Relaxed structures from a DFT study of Bi on In's site in InSb (F-43m)

They can include metastable forms and reference structures, such as a clean host or a free molecule. Learned potentials proposed many of the starting structures, and made any amorphous part.

A periodic cell (BiIn26Sb27, charge +2), relaxed in DD-RSH-CAM:
54
Lattice="9.7811 0 -9.7811 0 9.7811 -9.7811 9.7811 9.7811 0" pbc="T T T"
Sb 14.695 14.692 -17.908
Sb 17.892 17.88 -17.894
Sb 11.497 11.493 -17.83
Sb 14.677 11.441 -14.667
Sb 11.434 14.685 -14.661
Sb 17.914 14.685 -14.68
Sb 14.672 17.928 -14.671
Sb 11.409 8.148 -14.638
Sb 8.152 11.4 -14.65
In 6.527 6.537 -13.034
In 9.781 9.78 -13.02
In 13.028 13.032 -13.025
Sb 17.848 11.481 -11.506
Sb 11.449 17.879 -11.452
Sb 11.403 4.91 -11.399
Sb 14.641 8.147 -11.412
Sb 8.147 8.156 -11.409
Sb 4.901 11.405 -11.394
Sb 11.408 11.408 -11.409
Sb 8.152 14.637 -11.415
Sb 14.653 14.691 -11.432
Bi 9.787 0.051 -9.776
In 9.78 6.549 -9.781
In 6.538 9.784 -9.777
In 13.024 9.781 -9.782
In 9.783 13.025 -9.78
In 6.483 3.301 -9.739
In 3.283 6.494 -9.711
Sb 8.155 4.911 -8.165
Sb 11.413 8.154 -8.152
Sb 8.156 11.408 -8.153
Sb 14.657 11.404 -8.165
Sb 4.916 8.152 -8.149
Sb 11.41 14.64 -8.148
In 6.493 0.047 -6.497
In 3.271 3.249 -6.516
In 9.713 3.304 -6.474
In 0.065 6.493 -6.494
In 6.51 6.497 -6.516
In 13.039 6.538 -6.527
In 3.3 9.709 -6.473
In 9.783 9.779 -6.539
In 6.541 13.033 -6.532
Sb 4.889 4.874 -4.891
Sb 8.153 8.143 -4.925
Sb 11.408 11.399 -4.91
In 3.288 0.046 -3.282
In 6.506 3.248 -3.262
In 0.063 3.298 -3.301
In 3.269 6.495 -3.266
In 9.718 6.49 -3.286
In 6.485 9.699 -3.302
In 6.502 6.493 -0.071
In 3.299 3.307 -0.04

A periodic cell (BiIn26Sb27, charge +1, net moment 1 μB), relaxed in DD-RSH-CAM:
54
Lattice="9.7811 0 -9.7811 0 9.7811 -9.7811 9.7811 9.7811 0" pbc="T T T"
Sb 11.477 11.501 -17.862
Sb 14.678 14.677 -17.916
Sb 17.833 17.865 -17.821
Sb 11.409 8.148 -14.654
Sb 8.149 11.407 -14.652
Sb 14.671 11.416 -14.671
Sb 11.421 14.671 -14.673
Sb 17.922 14.674 -14.67
Sb 14.672 17.915 -14.67
In 6.533 6.529 -13.033
In 9.784 9.78 -13.03
In 13.038 13.035 -13.038
Sb 17.859 11.517 -11.485
Sb 11.521 17.864 -11.511
Sb 11.41 4.912 -11.408
Sb 14.66 8.149 -11.408
Sb 8.152 8.157 -11.409
Sb 4.905 11.41 -11.403
Sb 11.411 11.413 -11.412
Sb 8.155 14.662 -11.408
Sb 14.668 14.679 -11.428
In 9.781 6.536 -9.779
In 6.531 9.779 -9.775
In 13.03 9.778 -9.785
In 9.781 13.03 -9.78
In 6.483 3.297 -9.744
In 3.285 6.494 -9.749
Sb 8.148 4.912 -8.155
Sb 4.904 8.149 -8.152
Sb 11.412 8.153 -8.151
Sb 14.653 11.407 -8.157
Sb 11.406 14.66 -8.155
Sb 8.151 11.413 -8.15
In 6.475 0.036 -6.478
In 3.261 3.26 -6.521
In 9.732 3.291 -6.49
In 0.033 6.494 -6.494
In 6.512 6.511 -6.512
In 13.036 6.525 -6.525
In 3.277 9.739 -6.5
In 9.778 9.777 -6.532
In 6.527 13.034 -6.52
Sb 4.889 4.88 -4.891
Sb 8.154 8.147 -4.905
Sb 11.411 11.404 -4.91
In 3.307 0.036 -3.301
In 0.05 3.292 -3.295
In 6.518 3.261 -3.256
In 3.271 6.511 -3.265
In 9.756 6.498 -3.279
In 6.508 9.741 -3.277
In 3.292 3.298 -0.033
In 6.505 6.5 -0.026
Bi 9.775 9.768 -0.006

A periodic cell (BiIn26Sb27), relaxed in DD-RSH-CAM:
54
Lattice="9.7811 0 -9.7811 0 9.7811 -9.7811 9.7811 9.7811 0" pbc="T T T"
In 16.278 16.293 -19.498
Sb 11.359 11.391 -17.985
Sb 14.607 14.604 -17.975
Sb 17.756 17.883 -17.711
In 19.519 16.254 -16.273
Sb 11.384 8.118 -14.675
Sb 14.623 11.351 -14.719
Sb 11.37 14.607 -14.732
Sb 17.89 14.619 -14.679
Sb 14.65 17.846 -14.695
Sb 8.129 11.414 -14.635
In 13.021 13.009 -13.09
In 9.852 16.299 -13.06
In 13.067 6.552 -13.03
In 9.783 9.769 -13.04
In 16.307 9.811 -13.033
In 6.569 13.105 -12.997
In 16.307 16.275 -13.038
Sb 11.638 17.886 -11.574
Sb 17.885 11.552 -11.45
Sb 14.667 14.621 -11.453
Sb 11.407 4.921 -11.432
Sb 8.139 8.143 -11.422
Sb 14.697 8.168 -11.384
Sb 4.931 11.417 -11.434
Sb 11.407 11.409 -11.415
Sb 8.193 14.742 -11.371
In 9.775 6.529 -9.784
In 6.522 9.771 -9.779
In 13.04 9.786 -9.777
In 9.784 13.037 -9.778
In 13.075 16.252 -9.82
In 6.474 3.293 -9.744
Sb 8.13 4.922 -8.151
Sb 4.889 8.121 -8.176
Sb 11.407 8.153 -8.154
Sb 8.148 11.409 -8.154
Sb 11.397 14.699 -8.165
Sb 14.638 11.429 -8.13
In 9.713 3.216 -6.56
In 13.005 6.463 -6.557
In 3.204 9.722 -6.576
In 3.258 3.318 -6.515
In 6.534 6.556 -6.491
In 9.787 9.788 -6.519
In 6.47 13.008 -6.543
In 6.414 0.04 -6.419
Sb 4.912 4.912 -4.87
Sb 8.18 8.17 -4.859
Sb 11.431 11.425 -4.913
In 3.368 0.034 -3.362
In 0.03 3.29 -3.303
In 3.219 3.214 -0.073
Bi 9.685 9.605 -0.091
